At the HISS level, tetragonal intermetallic FeIr$_{2}$Rh (I-4m2) (external pressure of 4 GPa) shows a volume of 13.4 A^3/atom.
At the DFT (LDA) level, orthorhombic KSe (dipotassium diselenide) (Immm) (remark: doubtful: it relaxed to a cell whose proportions differ from the given one's by over 8%) shows a volume of 32.1 A^3/atom.
According to SevenNet-l3i5 (machine-learned potential), monoclinic cesium strontium magnesium sulfide (Cs$_{2}$SrMg$_{2}$S$_{4}$) (C2/m) has a volume of 30.7 A^3/atom.
According to r²SCAN+rVV10, monoclinic BiSbSe$_{2}$Te (P2$_{1}$/m) (external pressure of 3 GPa) has a volume of 28.0 A^3/atom.
According to HSEsol, monoclinic intermetallic RhPt$_{2}$Cd (C2/m) has a volume of 15.1 A^3/atom.
According to DFT-PBEsol, elpasolite Na$_{2}$LiAlH$_{6}$ has a volume of 9.7 A^3/atom.
At the SOGGA level, monoclinic CsLiO$_{2}$Cl (Cm) shows a volume of 23.0 A^3/atom.
According to DFT-PBEsol, Cu2Sn (P4/nmm) has a volume of 15.4 A^3/atom.
At the r²SCAN+rVV10 level, rhombohedral Mg$_{2}$BiSbO$_{6}$ (R-3) shows a volume of 12.5 A^3/atom.
At the hybrid DFT (HSE06) level, orthorhombic FeSi$_{2}$ (iron disilicide) (Fmmm) shows a volume of 12.3 A^3/atom. Measurements on FeSi2 (P4/mmm) find a volume of 12.47 Å³/atom (diffraction).
At the DFT-PBEsol level, BiInS3 (P21/m) (-0.8% biaxial strain in the (010) plane) shows a volume of 24.6 A^3/atom.
According to EAM (force field), Ti2MoNi (Cmmm) has a volume of 15.5 A^3/atom.
According to hybrid DFT (HSE06), NiPtF6 (R-3) (+1.5% biaxial strain in the (10-10) plane) has a volume of 12.8 A^3/atom. Experiment gives unstrained NiPtF6 (R-3) a volume of 12.00 Å³/atom (diffraction).
According to DFT (r2SCAN), tetragonal barium yttrium fluoride (BaYF$_{5}$) (P4/mmm) ((001)-plane biaxial strain: -1.5%) has a volume of 13.9 A^3/atom.
According to N12, Ni2C (P-62m) has a volume of 8.2 A^3/atom.
At the DFT-PBEsol level, MgAg2In (Fm-3m) shows a volume of 18.3 A^3/atom.
According to DFT (r2SCAN), CoGe2 (Fm-3m) has a volume of 14.6 A^3/atom.
At the MACE-MPA-0 (machine-learned potential) level, TaNbMoAl (P4mm) shows a volume of 16.8 A^3/atom.
At the hybrid DFT (HSE06) level, tetragonal intermetallic Ba$_{3}$MgAg$_{2}$ (P4/mmm) shows a volume of 37.7 A^3/atom.
At the DFT (r2SCAN) level, tetragonal ordered Sn$_{0.25}$Si$_{0.25}$Ge$_{0.5}$ (P-4m2) (external pressure of 0.5 GPa) shows a volume of 24.6 A^3/atom.
According to PET-OMat-S (machine-learned potential), tetragonal AgCuZnSiSe$_{4}$ (I-4) has a volume of 23.4 A^3/atom.
At the DFT-PBEsol level, tetragonal Rb$_{2}$KPdCl$_{2}$F$_{4}$ (I4/m) shows a volume of 21.9 A^3/atom.
At the hybrid DFT (HSE06) level, rhombohedral intermetallic Ta$_{2}$V$_{3}$Mn (R-3m) shows a volume of 14.3 A^3/atom.
At the AM05 level, Nb2AsP (Pmc21) shows a volume of 16.6 A^3/atom.
At the DFT (LDA) level, tetragonal sodium manganese selenide (NaMnSe$_{2}$) (I-4m2) shows a volume of 21.2 A^3/atom.
According to SevenNet-0 (machine-learned potential), monoclinic IrSbP (P2$_{1}$/c) ((001)-plane biaxial strain: +3%) has a volume of 19.7 A^3/atom.
According to HSEsol, orthorhombic intermetallic LaYPtCu (Amm2) has a volume of 23.0 A^3/atom.
According to DFT-PBEsol, hexagonal close-packed zirconium has a volume of 22.5 A^3/atom. Measurements on it find a volume of 23.28 Å³/atom (diffraction).
At the DFT (r2SCAN) level, Sc3InN4 (I4/mmm) (-1% uniaxial strain along [001]) shows a volume of 11.7 A^3/atom.
At the DFT (LDA) level, trigonal In$_{4}$NP$_{3}$ (P3m1) shows a volume of 22.2 A^3/atom.
According to DFT-PBEsol, tetragonal ordered GaP$_{0.25}$As$_{0.75}$ (P-4m2) has a volume of 22.0 A^3/atom.
According to AM05, rhombohedral intermetallic Ca$_{2}$RhPt$_{3}$ (R-3m) has a volume of 17.9 A^3/atom.